{"compound": "orthorhombic HfNb2C2(011) surface", "space_group": "Immm", "system": "terminated by Nb over C", "method": "r2SCAN", "electron work function [eV]": 3.55}
{"compound": "Y3HfRh4", "space_group": "P4/mmm", "system": "(110) surface, ending in Y3HfRh4 over Y3HfRh4", "method": "r2SCAN", "electron work function [eV]": 3.64}
{"compound": "Ti2GeSi", "space_group": "Amm2", "system": "(100) surface, ending in TiGe over TiSi", "method": "r2SCAN", "electron work function [eV]": 4.01}
{"compound": "B2 TiCo(111) surface", "space_group": "Pm-3m", "system": "terminated by Ti over Co", "method": "r2SCAN", "electron work function [eV]": 2.95}
{"compound": "tetragonal Fe3Ir(110) surface", "space_group": "P4/mmm", "system": "terminated by FeIr over 2 Fe", "method": "r2SCAN", "electron work function [eV]": 4.34}
{"compound": "rhombohedral Co4ZnSi3(11-20) surface", "space_group": "R3", "system": "terminated by Si over CoSi", "method": "r2SCAN", "electron work function [eV]": 5.21}
{"compound": "orthorhombic Sr3MgRh3(010) surface", "space_group": "Cmcm", "system": "terminated by 2 Sr over Rh", "method": "r2SCAN", "electron work function [eV]": 2.19}
{"compound": "NiSnTe", "space_group": "Pmn21", "system": "(010) surface, ending in Te over Ni", "method": "r2SCAN", "electron work function [eV]": 4.99}
{"compound": "orthorhombic Ba3Nb16O23(110) surface", "space_group": "Cmmm", "system": "terminated by O over Ba and NbO", "method": "r2SCAN", "electron work function [eV]": 2.50}
{"compound": "tetragonal LaMnCoSi2(001) surface", "space_group": "I-4m2", "system": "terminated by half a plane of La over Si", "method": "r2SCAN", "electron work function [eV]": 1.93}
{"compound": "monoclinic La2AuP2O(001) surface", "space_group": "C2/m", "system": "terminated by P over Au", "method": "r2SCAN", "electron work function [eV]": 4.74}
{"compound": "rhombohedral Y2CoRu3(10-11) surface", "space_group": "R-3m", "system": "terminated by Ru over Y", "method": "r2SCAN", "electron work function [eV]": 3.27}
{"compound": "tetragonal RuZn3(101) surface", "space_group": "I4/mmm", "system": "terminated by half a plane of Zn over Zn, Zn and Ru", "method": "r2SCAN", "electron work function [eV]": 4.03}
{"compound": "C15 ZrCo2(111) surface", "space_group": "Fd-3m", "system": "terminated by 3 Co over Zr", "method": "r2SCAN", "electron work function [eV]": 4.79}
{"compound": "monoclinic Gd2Mo2C3(001) surface", "space_group": "C2/m", "system": "terminated by Mo over C", "method": "r2SCAN", "electron work function [eV]": 3.86}
{"compound": "monoclinic AgMgSn2Te4(10-1) surface", "space_group": "P2/m", "system": "terminated by Te over AgSn", "method": "r2SCAN+rVV10", "electron work function [eV]": 4.74}
{"compound": "tetragonal CaFe2As2(001) surface", "space_group": "I4/mmm", "system": "terminated by Ca over As", "method": "r2SCAN", "electron work function [eV]": 2.91, "experiment": "work function = 2.7 eV (122-type iron arsenide, (001) face, photoemission spectroscopy)"}
{"compound": "tetragonal Ba6ZnAl(101) surface", "space_group": "I4/mmm", "system": "terminated by Ba over Ba and Al", "method": "r2SCAN", "electron work function [eV]": 2.40}
{"compound": "tetragonal LaScGe(101) surface", "space_group": "I4/mmm", "system": "terminated by La over Sc", "method": "r2SCAN", "electron work function [eV]": 2.94}
{"compound": "Remeika phase La3Ru4Sn13(111) surface", "system": "terminated by 3 Sn over 3 Sn", "method": "r2SCAN", "electron work function [eV]": 4.15}
{"compound": "SbTeSe", "space_group": "C2/m", "system": "(100) surface, ending in Te over Se", "method": "r2SCAN+rVV10", "electron work function [eV]": 5.37}
{"compound": "Ag8In", "space_group": "I4/mmm", "system": "(100) surface, ending in half a plane of Ag2In over 3 Ag", "method": "r2SCAN", "electron work function [eV]": 4.28}
{"compound": "CsCl-type ZrZn(111) surface", "system": "terminated by Zn over Zr", "method": "r2SCAN", "electron work function [eV]": 4.43}
{"compound": "hexagonal TiPtAl(10-12) surface", "space_group": "P6_3/mmc", "system": "terminated by PtAl over 2 Ti", "method": "r2SCAN", "electron work function [eV]": 4.35}
{"compound": "antiperovskite Sc3InC", "space_group": "Pm-3m", "system": "(110) surface, ending in ScInC over 2 Sc", "method": "r2SCAN", "electron work function [eV]": 3.65}
{"compound": "monoclinic La6SiSe3S2(001) surface", "space_group": "C2/m", "system": "terminated by half a plane of Se over La, S, La, Se and La", "method": "r2SCAN+rVV10", "electron work function [eV]": 3.16}
{"compound": "Pt5AgSi", "space_group": "P4/mmm", "system": "(101) surface, ending in Pt over Pt and AgSi", "method": "r2SCAN", "electron work function [eV]": 5.05}
{"compound": "tetragonal ScAg2(101) surface", "space_group": "I4/mmm", "system": "terminated by Sc over Ag", "method": "r2SCAN", "electron work function [eV]": 3.19}
{"compound": "CaAg2IrF8", "space_group": "P2/m", "system": "(001) surface, ending in 3 F over CaIr", "method": "r2SCAN", "electron work function [eV]": 6.53}
{"compound": "hexagonal Zr6SiSb2(0001) surface", "space_group": "P-62m", "system": "terminated by Zr3Si over Zr3Sb2", "method": "r2SCAN", "electron work function [eV]": 3.14}
{"compound": "tetragonal La8SnBi5(001) surface", "space_group": "I-4", "system": "terminated by Sn over 2 La", "method": "r2SCAN+rVV10", "electron work function [eV]": 3.39}
{"compound": "tetragonal Mo5Si3", "space_group": "I4/mcm", "system": "(110) surface, ending in half a plane of Si over 2 Mo", "method": "r2SCAN", "electron work function [eV]": 4.78}